- PuTe₂ (001) surface (P4/nmm, #129), film thickness 8.7 Å: r²SCAN electronic DOS in a window of about ±0.2 eV centered on the Fermi energy 1.009 states/eV per atom, spin polarization near the Fermi level 87.37 %, maximum local spin moment 5.147 Bohr magnetons
- Mo3S2Se4, neutral Mo vacancy (next to 1 S and 5 Se) in a sheet, 27-atom cell: r²SCAN computed energy separation between the highest filled and lowest empty states 0.229 eV
- Ga₂Te₅ (Cmc2₁, #36): rev-vdW-DF2 computed bandgap 0.7 eV; vs experiment: Ga2Te5 (I4/m): smallest direct gap = 1.36 eV (film, optical absorption corrected for scattering)
- cassiterite (SnO₂), (101) face, film thickness 8.0 Å: PBEsol+D3(BJ) (remark: doubtful: it includes the strain energy of another functional's geometry) surface energy σ 2.0 J m⁻²
- AlMnV₄ (P4/mmm, #123): HSEsol computed bandgap 0.0 eV
- Mo₃Sc₁₅N₁₆F₂ (P1̄, #2), close dopant pair: HSE (remark: doubtful: it includes the strain energy of another functional's geometry) pair interaction energy E_int (negative values indicate attraction) 0.925 eV
- CrAgTe₂ (112̄0) surface (R3̄m, #166), film thickness 7.9 Å: GGA-PBEsol magnetic moment 0.8 μB per atom
- ordered In₀.₇₅Ga₀.₂₅P (R3m, #160), neutral v_P defect (site 3 of 8), pure-element reservoirs, 48-atom supercell: SevenNet-l3i5+D3(BJ) (machine-learned potential) formation energy 1.7 eV
- Al₂BaSe₂Te₂ (Cccm, #66): HSE unit-cell parameter a 6.506 Å, length of lattice vector b 11.82 Å, c 11.96 Å
- Bi2Al4O9 (Pbam), Ge substituting for Bi, 1 in 4: r2SCAN+D3(BJ)-ATM total spin moment per cell 1 Bohr magnetons, maximum local spin moment 0.174 Bohr magnetons
- AlW₄Nb₅ (101) surface (P4/mmm, #123), film thickness 12.7 Å: PET-MAD-S 1.6 (machine-learned potential) surface energy σ 3.0 J m⁻²
- VNb₂Ta₃C₆ (C2/m, #12): GGA-PBEsol Debye temperature (elastic) 668.0 K
- SnIn₂Br₂I₂ (C2/m, #12): r²SCAN (remark: doubtful) directional harmonic mean hole mass ⟨1/mh*⟩⁻¹ 0.764 m_0
- Ni₆SiSb (P4/mmm, #123), Cu_Si defect, substitution level 1/4: r2SCAN+SOC electronic DOS in a window of about ±0.4 eV centered on the Fermi energy 0.738 states/eV per atom
- Rb2NaRhBr6 (P-3m1): r²SCAN E_form -1.5 eV per atom
- GaMg₂Ca₃ (C2/m, #12), Al_Ga defect, substitution level 1/6: r²SCAN substitution energy E_sub 0.5 eV